When BaTi2AlO6 (space group Cm) (-1% uniaxial strain along [001]) is calculated with HSE06, the highest spin moment of any atom is 0.878 μB.
We ran HSE06 on Cd2In2O5 (space group R3m) and found that its calculated bandgap energy is 1.60 eV.
We ran r2SCAN on NiCu5 (space group Cmmm) (at 2.5 GPa) and found that its DOS near E_F (about ±0.2 eV) is 0.358 states/eV per atom.
We ran PBEsol on ThSnS3 (space group P21/m) and found that its electron effective mass is 1.19 mₑ.
We ran r2SCAN on NbVN2 (space group Pmm2) and found that its lattice constant a is 2.769 Å, its unit-cell parameter b is 2.860 Å, its lattice constant c is 4.922 Å, its D_calc is 7.321 g cm⁻³, its average nearest-neighbor distance is 2.132 Å and its shortest N–neighbor distance in the first coordination shell is 2.108 Å.
When CoNi2Ga (space group P4/mmm) (ε_biax = -2% in the (001) plane) is calculated with HSE06, the lowest Γ-point phonon frequency excluding acoustic modes (imaginary reported as negative) is 174.0 1/cm.
In the lab, unstrained Y2Al3Si2 (C2/m) shows a volume of 19.11 Å³/atom (293 K, diffraction). We ran MACE-MPA-0 (machine-learned potential) on Y2Al3Si2 (space group C2/m) (ε_biax = -2.4% in the (100) plane) and found that its V/N is 18.4 Å^3/atom.
We ran SevenNet-l3i5 (machine-learned potential) on Pt5Ag4 (space group I4/m) and found that its formation energy is 0.04 eV per atom.